Compound, Symmetry, System, Method, Remark, Result, measured
Cd3Pb2SeTe4, No. 107, at 3 GPa, SOGGA11, -, volume per atom 27.7 Å^3/atom, -
PdSe2 (palladium diselenide), No. 227, -, HSE06+D3(BJ), -, computed electronic band gap 0.26 eV, "PdSe2 (layered pentagonal, Pbca): band gap = 0.5 eV (optical transmission and reflection)"
ZrB12, Fm-3m, +2.4% biaxial strain in the (111) plane, r2SCAN meta-GGA, without LO-TO splitting, highest phonon wavenumber at q = 0 (without LO–TO splitting) 1052 cm⁻¹, "unstrained ZrB12 (Fm-3m): highest zone-centre phonon = 1090 cm⁻¹ (single crystal, polarised Raman scattering)"
HgBe2SSe2, No. 36, -, DFT (PBEsol), -, incompressibility 73 GPa, -
Ti6C3N2, No. 12, -2% biaxial strain in the (010) plane, r2SCAN meta-GGA, -, computed electronic band gap 0.00 eV, -
NaAu5Zn intermetallic, No. 119, -, BLYP, -, formation energy -0.32 eV per atom, -
Tl2O2ClBr, No. 25, -, QSGW, -, computed electronic band gap 2.60 eV, -
CSe2 (carbon diselenide), No. 205, -, rev-vdW-DF2, -, volume per atom 17.0 Å^3/atom, -
SbAlPAs, No. 8, -, WC, doubtful: it includes the strain energy of another functional's geometry, formation energy -0.07 eV per atom, -
Mo2ZrSiC4, No. 156, -0.5% biaxial strain in the (11-20) plane, DFT (PBEsol), -, volume per atom 12.6 Å^3/atom, -
C26H18N4Ni, No. 36, at 4.5 GPa, TM, -, average electron effective mass 2.04 mₑ, -
Mn6CN2, P-31m, -, PET-OMat-S (machine-learned potential), -, formation energy -0.30 eV per atom, -
Ca2Ga2O5, Ima2, -2% biaxial strain in the (001) plane, r2SCAN meta-GGA, -, volume per atom 11.9 Å^3/atom, -
Sb2STe2, C2/m, -, r2SCAN+D3(BJ), -, average distance from the Sb site to the atoms in its nearest-neighbour shell 2.665 Å, -
MoAu3Ni intermetallic, No. 15, -, DFT (PBEsol), -, volume per atom 15.3 Å^3/atom, -
Na2BaSrB2O6, Cm, -, r2SCAN meta-GGA, -, volume per atom 12.8 Å^3/atom, -
CsMg3ZnPAs2, Pmm2, "-1.5% biaxial strain in the (010) plane, other dimensions held", DFT (PBEsol), -, average electron effective mass 0.30 mₑ, -
CoSnO3 (cobalt metastannate), No. 148, -1% uniaxial strain along [0001], HSE06 hybrid DFT, -, computed electronic band gap 2.74 eV, -
Sr2CaGa2As4, C2/m, -, r2SCAN meta-GGA, -, volume per atom 25.3 Å^3/atom, -
Ag8Pb intermetallic, No. 139, -, DFT (PBEsol), doubtful, density of states N(E) averaged over approximately E_F ± 0.2 eV 0.227 states/eV per atom, -
Mn3HgSe3Te, No. 156, -, HSE06 hybrid DFT, not the ground state, computed electronic band gap 0.96 eV, -
La2NiZn3, Pmm2, -, optB88-vdW, -, volume per atom 21.3 Å^3/atom, -
In2CoSiO6, No. 146, -, CHGNet 0.3.0 (machine-learned potential), -, volume per atom 11.0 Å^3/atom, -
Ga3PAs2, C2/c, -, optB88-vdW, -, density of states N(E) averaged over approximately E_F ± 0.4 eV 0.473 states/eV per atom, -